Computed values

PbTi₃O₇ (0001) (R3̄, no. 148); r²SCAN; ionization energy: 6.2 eV
Mn4Rh6O19 (P-1), (010) surface; r²SCAN; work function: 5.7 eV
YIrO4 (P21/c); HSE06; computed least direct gap: 1.27 eV
AgMg2InS4 (I-42m), (110) surface; r²SCAN+rVV10; surface energy: 0.7 J/m2
Ag₂Pt₃TiSe₆ (011̄1) (P3̄m1, no. 164); r²SCAN+rVV10; surface energy: 0.7 J/m2
Cd₄Nb₂O₉ (P3̄c1, no. 165); r²SCAN; net moment: 0.0 μB/atom
CsCl-type MnNi; r²SCAN; largest atomic moment: 3.79 μB; magnetisation: 2.25 T; size of the spin polarisation at Fermi level: 38 %; lead of parallel spins over the best other order: 141 meV per magnetic atom
potassium bismuth disulfide (KBiS₂) (Fd3̄m, no. 227); r²SCAN+rVV10; shear modulus: 28 GPa; Young's modulus: 70 GPa
ZnGa14GeN16 (P-4m2); r²SCANh; volume: 11 Å³/atom
Pb₂Sc₄TiO₁₂ (P1̄, no. 2); r²SCAN; density: 6.18 g/cm³; energy above competing phases: 19 meV/atom
TaNi4Be (R3m), (10-11) surface; RPBE; adsorption energy of H by RPBE: -0.68 eV; adsorption energy of N by RPBE: -0.73 eV; adsorption energy of H less that of N by RPBE: 0.05 eV
BaAu₃Ga₄ (P4/mmm, no. 123); a learned potential, on a structure that the potential relaxed and DFT didn't; volume by a learned potential, on a structure that it relaxed and DFT didn't: 20.93 Å³ per atom; formation energy by a learned potential, on a structure that it relaxed and DFT didn't: -0.456 eV per atom; energy above rivals by a learned potential, on a structure that it relaxed and DFT didn't: 5 meV per atom
Ca₁₅Hf₂Ti₁₃Tc₂O₄₈ (010) (P1, no. 1); r²SCAN (remark: may be polar); surface energy: 1.2 J/m2
ZnRh₂Se₄ (Fd3̄m, no. 227); r²SCAN; bulk modulus: 95 GPa
Zn₈Ga₄TaSb₃N₁₆ (P1, no. 1); HSE06; computed least direct gap: 2.32 eV
Ba₆Mo₅O₂₀(AsO₄) (P1̄, no. 2); r²SCAN+U; bulk modulus: 63 GPa
BaAg₃ZnTa₃O₁₂ (R3̄, no. 148); r²SCAN; density: 8.58 g/cm³; energy above competing phases: 89 meV/atom; cohesive energy: 5.64 eV/atom; states at Fermi level: 0.24 per eV per atom
Sc₂SbAs (R3̄m, no. 166); r²SCAN; density: 5.20 g/cm³; energy above competing phases: 19 meV/atom; cohesive energy: 4.71 eV/atom; states at Fermi level: 0.15 per eV per atom
Nb₃WIr₂Pt₆ (010) (Pmm2, no. 25); r²SCAN; surface energy: 2.4 J/m2
P4O6 (P21/m), (10-2) surface; r²SCAN+rVV10; surface energy: 0.1 J/m2
CeCoSn₂ (111) (P2₁/m, no. 11); r²SCAN (remark: on (111), N next to Ce and Sn, H to Ce and Co); energy of NH3's fragments side by side in r2SCAN: -0.20 eV
Mg₉Zn₃As₄Te₆ (P3m1, no. 156); r²SCAN+rVV10; net moment: 0.0 μB/atom
LiIrGa2 (Fm-3m); LDA; bulk modulus: 150 GPa
CsBaI₃ (Pnma, no. 62); an estimate of Ce³⁺'s light (PBEsol ΔSCF and a learned potential's force constants, scaled to measurement); estimated energy of Ce³⁺'s 5d-4f emission: 3.29 eV